We ran r²SCAN+rVV10 on KH₄BO₄ (I4̄) and found that its calculated minimum direct band gap is 5.70 eV.
We ran HSE06 on monoclinic lutetium oxyfluoride and found that its calculated minimum direct band gap is 6.48 eV and its density is 8.63 g/cc.
We ran PBE on CrNiLiF₆ (P4₂nm) and found that its calculated minimum direct band gap is 1.16 eV.
We ran HSE06 on RbTaF6 (R-3) and found that its calculated minimum direct band gap is 8.70 eV, its density is 4.40 g/cc and its decomposition energy ΔE_d (compound minus competing phases) is 9 meV/atom.
When ruthenium diboride (RuB₂) (Pnma) is calculated with HSE06, the calculated minimum direct band gap is 1.04 eV.
We ran HSEsol on pyrite-type MgSe₂ and found that its calculated minimum direct band gap is 2.83 eV, its density is 4.60 g/cc and its decomposition energy ΔE_d (compound minus competing phases) is -33 meV/atom.
We ran HSE06 on CsAuCl3 (P42/n) and found that its calculated minimum direct band gap is 2.41 eV.
We ran HSE06 on caesium lithium tungstate (CsLiWO₄) (P2/c) and found that its calculated minimum direct band gap is 5.25 eV.
We ran HSE06 on Li₇ONTe (Ima2) and found that its calculated minimum direct band gap is 3.75 eV and its calculated energy gap including spin-orbit interaction is 3.67 eV.
When CuTeSeCl (P2₁/c) is calculated with HSE06, the calculated minimum direct band gap is 1.88 eV.
In experiments on Cs3Sb (alloy, Fd-3m), the band gap is 1.6 eV (300 K). When cubic caesium antimonide is calculated with r²SCAN+rVV10, the calculated minimum direct band gap is 1.47 eV.
We ran HSE06 on Pb2ZnWO6 (R3) and found that its calculated minimum direct band gap is 4.09 eV, its density is 9.51 g/cc and its decomposition energy ΔE_d (compound minus competing phases) is 74 meV/atom.
When TlBS₃ (P2₁/c) is calculated with HSE06, the calculated minimum direct band gap is 2.74 eV.
We ran PBE on CaSiB₂O₆ (P1) and found that its calculated minimum direct band gap is 5.26 eV.
When Sc2CBr2 (P-3m1) is calculated with HSE06, the calculated minimum direct band gap is 2.02 eV.
When CuSiB₆S₂ (P1̄) is calculated with HSE06, the calculated minimum direct band gap is 1.80 eV.
We ran r2SCAN on Ta₂MgLi₂O₇ (Cm) and found that its calculated minimum direct band gap is 3.83 eV.
In the lab, Y2S3 (monoclinic, P21/m) shows a band gap of 2.58 eV. In the lab, Y2S3 (δ, P21/m) shows a density of 3.87 g/cm³. When yttrium(III) sulfide (Y₂S₃) (Pnma) is calculated with HSE06, the calculated minimum direct band gap is 1.42 eV, the density is 4.24 g/cc and the decomposition energy ΔE_d (compound minus competing phases) is 26 meV/atom.
We ran HSE06 on LuLaCs₂O₄ (P3̄m1) and found that its calculated minimum direct band gap is 4.27 eV.
We ran HSE06 on ZnThAs₂ (P3m1) and found that its calculated minimum direct band gap is 1.44 eV.
We ran HSE06 on Ba₃Cs₂I₈ (C2) and found that its calculated minimum direct band gap is 4.63 eV.
When AgPS₃ (C2/m) is calculated with HSEsol, the calculated minimum direct band gap is 2.69 eV, the density is 3.64 g/cc and the decomposition energy ΔE_d (compound minus competing phases) is 3 meV/atom.
When K2CuRhBr6 (Fm-3m) is calculated with HSE06, the calculated minimum direct band gap is 1.47 eV.
We ran HSE06 on InYCs₂Cl₆ (Fm3̄m) and found that its calculated minimum direct band gap is 3.96 eV.